Computed values

With HSE06 hybrid DFT, we obtain for HfSn2GeP4 (#8) a volume per atom of 26.3 Å³/atom.
Calculations on gamma′-Co3Ta with SevenNet-0 (machine-learned potential) yield a volume per atom of 12.1 Å³/atom. In the lab, it shows a volume of 12.36 Å³/atom (diffraction).